Computed values

CoPt5Ni4 (P4/mmm), (110) surface, 3.8 Å film / DFT (PBEsol) / work function φ: 5.50 eV
tantalum diselenide (TaSe2) (R-3m), two-dimensional structure, 3 layers / HSEsol / work function φ: 4.81 eV [experiment: TaSe2 (P63/mmc): work function = 5.5 eV (film, 4 layers, in-situ ultraviolet photoemission)]
CoPtCu (P4mm), (110) surface, 7.6 Å film / WC / work function φ: 5.03 eV
CuIrS2 (R-3m), (11-20) facet, 3.6 Å film / hybrid DFT (HSE06) / work function φ: 5.00 eV
TaSnS4 (P21/m), sheet, 1 layer / r2SCAN+rVV10 / work function φ: 5.74 eV
Ag9Cu (P4/mmm), (110) facet, 8.1 Å film / hybrid DFT (HSE06) / work function φ: 4.04 eV
Ca3Al2Si2 (Immm), (010) facet, 11.1 Å film / DFT (PBEsol) / work function φ: 3.44 eV
MgSc2Au2 (P4/mbm), (100) surface, 15.3 Å film / DFT (r2SCAN) / work function φ: 3.48 eV
WMo2Ru3 (P-6m2), (11-20) facet, 5.5 Å film / DFT (PBEsol) / work function φ: 4.46 eV
Ta2NbAl2, (100) thin film, about 14 Å thick (on the ordered crystal's own axes) / rMS-RPBEl / work function φ: 4.22 eV
platinum silicide (PtSi) (I4/mcm), (110) facet, 11.6 Å film / r2SCAN+SOC / work function φ: 4.32 eV [experiment: PtSi (Pnma): work function = 5.4 eV (approximate mid-value of reported values)]
Pd2In (Pnma), (001) facet, 8.2 Å film / r2SCAN+rVV10 / work function φ: 4.46 eV